DFT results

BaO6PbSn2 (P4/mmm, No. 123), +1% [001] uniaxial strain / WC / average electron effective mass 0.19 mₑ
wurtzite GaAs (P63mc) / r2SCAN+D3(BJ) / B0 77 GPa [observed: GaAs (phase not stated): bulk modulus 75.5 GPa (298 K, cubic, from single-crystal elastic constants)]
magnesiochromite (Cr2MgO4) / GGA-PBEsol (remark: not the ground state) / theoretical VBM–CBM gap 0.75 eV [observed: Cr2MgO4 (Fd-3m): band gap 3.1 eV (nanostructure)]
Mo2Se5Te3W2 (P3m1, No. 156), shear strain of +1.2% between the [11-20] and [1-100] directions / HSE06@PBE / theoretical min. direct gap 1.638 eV
ordered Ga0.5Al0.5Sb (P3m1, No. 156) / PBEsol+D3(BJ) / volume 27.9 A^3/atom
tetragonal BaO3Ti (P4mm, No. 99) / PBE+SOC / relative energy vs. the Amm2 polymorph 2.47 meV per atom
LaPb2 (P6/mmm, No. 191) / GGA-PBEsol / volume 30.6 A^3/atom
Hf2Mo2CN (Cmmm) / WC / near-Fermi-level density of states (DOS, window half-width ≈ 0.2 eV) 0.599 states/eV per atom